DFT results

With GGA-PBEsol, we obtain for SrCaSn2S4 [P2/m] a volume of 25 Å³ per atom.
Calculations on carborundum [Imm2, No. 44] ((001) biaxial strain, ε = +3%) with GFN1-xTB (tight binding) yield a volume of 13 Å³ per atom. Experimentally, unstrained SiC (R3m) has a volume of 10.36 Å³/atom (diffraction).
With EAM (force field), we obtain for NiPt3Al [Cm] a volume of 14 Å³ per atom.
With mBEEF, we obtain for Ga4NAs3 [Amm2] a volume of 20 Å³ per atom.